Calculations on Rb6H4ClF [C2/m] (on the lattice of K6H4ClF) with evGW0@r²SCAN yield a theoretical smallest direct gap of 6.337 eV.
Calculations on rhombohedral BaBi₂Al₂O₇ [R32] with TPSS yield a theoretical smallest direct gap of 3.643 eV.
Calculations on monoclinic C₄H₁₀Cl₂N₁₀Zn [C2/c] (at 4 GPa) with DFT (LDA) yield a theoretical smallest direct gap of 4.221 eV.
With hybrid DFT (HSE06), we obtain for rhombohedral Hg₄Zn₃Te₇ [R3m] (R3m order with 43% unlike pairs) a theoretical smallest direct gap of 0.597 eV.
With DFT-PBEsol, we obtain for trigonal Pb₃Zn₅S₈ [P3m1] a theoretical smallest direct gap of 0.491 eV.
Calculations on triclinic ScPS₄ [P1̄] (-0.75% biaxial strain in the (001) plane) with MN15 yield a theoretical smallest direct gap of 4.627 eV.
With AM05, we obtain for monoclinic Zr₂NbVO₈F₂ [Cm] a theoretical smallest direct gap of 3.118 eV.
Calculations on CuH [P63mc] (-2.4% biaxial strain in the (0001) plane) with WC yield a theoretical smallest direct gap of 1.513 eV.
With MN12-SX, we obtain for monoclinic C₂H₁₀N₂OSe₃W [P2₁/c] (on the lattice of C2H10N2OS3W) a theoretical smallest direct gap of 2.824 eV.
With DSH, we obtain for orthorhombic CS₂ [Cmce] a theoretical smallest direct gap of 5.980 eV.
Calculations on cubic CaHfPb₂O₆ [F4̄3m] with OFR2 yield a theoretical smallest direct gap of 2.741 eV.
In experiments on HfO2 (monoclinic, P21/c), the smallest direct gap is 5.61 eV (powder, 300 K, diffuse reflectance). With HSE12, we obtain for t-HfO₂ a theoretical smallest direct gap of 6.943 eV.
With DFT-PBEsol, we obtain for hexagonal LiBiO₂ [P6₃/mmc] a theoretical smallest direct gap of 2.258 eV.
Calculations on monoclinic LaAlSe₂ [Cm] (at 1.5 GPa) with SCAN+rVV10 (remark: doubtful) yield a theoretical smallest direct gap of 0.773 eV.
With SCAN+rVV10, we obtain for cubic TiPtPb [F4̄3m] a theoretical smallest direct gap of 1.677 eV.
With HSE06@PBE, we obtain for a free-standing 2D crystal of SnS₂ (-2.4% biaxial strain in its plane) a theoretical smallest direct gap of 2.739 eV.
With HSE06+D3(BJ), we obtain for monoclinic HfSnS₃Se [Cm] (-2.4% uniaxial strain along [010], other dimensions held) (remark: doubtful) a theoretical smallest direct gap of 1.164 eV.
Calculations on CaPb2Te3 [Immm] (on the lattice of CaSn2Te3) with DD-RSH-CAM yield a theoretical smallest direct gap of 1.660 eV.
With r²SCAN50, we obtain for rhombohedral PtZr₃S₆Se₂ [R3̄m] (+1.6% uniaxial strain along [0001]) a theoretical smallest direct gap of 3.546 eV.
With M11, we obtain for rhombohedral AgBiSe₂ [R3̄m] (at 6 GPa) a theoretical smallest direct gap of 5.372 eV and a median energy of the optical transitions of 7.029 eV.
With hybrid DFT (HSE06), we obtain for Sn4SO7 [R3] a theoretical smallest direct gap of 1.705 eV.
Calculations on Al7PAs2Sb4 [R3m] with r²SCAN+D4 yield a theoretical smallest direct gap of 0.748 eV.
Calculations on monoclinic Y₆ScInN₈ [P2/m] (-1.6% uniaxial strain along [100]) with evGW0@r²SCAN yield a theoretical smallest direct gap of 1.071 eV.
Calculations on C14H8Hg2I4S6 [P-1] (+2.25% biaxial strain in the (001) plane) with r²SCANh yield a theoretical smallest direct gap of 2.755 eV.
With DFT (LDA), we obtain for monoclinic K₂AlGaS₄ [C2] (on the lattice of Rb2AlGaS4) (remark: doubtful: this method may have relaxed the cell to another structure than the given one) a theoretical smallest direct gap of 3.056 eV.
Calculations on monoclinic ordered CdS₀.₇₅Se₀.₂₅ [Pm] (+4.5% shear strain between [100] and [001]) with GLLB-SC yield a theoretical smallest direct gap of 1.979 eV.
Calculations on rhombohedral Sr₂TeCl₂ [R3̄m] (on the lattice of Sr2TeBr2) with DD-PBE0 yield a theoretical smallest direct gap of 4.745 eV.
Calculations on trigonal Zn₆TeS₅ [P31m] with hybrid DFT (HSE06) yield a theoretical smallest direct gap of 2.964 eV and a hole mass (harmonic mean over directions) of 0.448 m_e.
With evGW0@r²SCAN, we obtain for trigonal ordered Ga₀.₅Al₀.₅As [P3m1] a theoretical smallest direct gap of 1.840 eV.
With HSEsol, we obtain for Ga2Sc4N3P3 [P3m1] a theoretical smallest direct gap of 0.930 eV and a hole mass (harmonic mean over directions) of 0.349 m_e.
Calculations on SnPtS4 [P3m1] (-2% biaxial strain in the (0001) plane) with rev-vdW-DF2 yield a theoretical smallest direct gap of 1.506 eV.
Calculations on tetragonal LiCd₂GaSe₄ [I4̄] with hybrid DFT (HSE06) yield a theoretical smallest direct gap of 2.238 eV and a hole mass (harmonic mean over directions) of 0.395 m_e.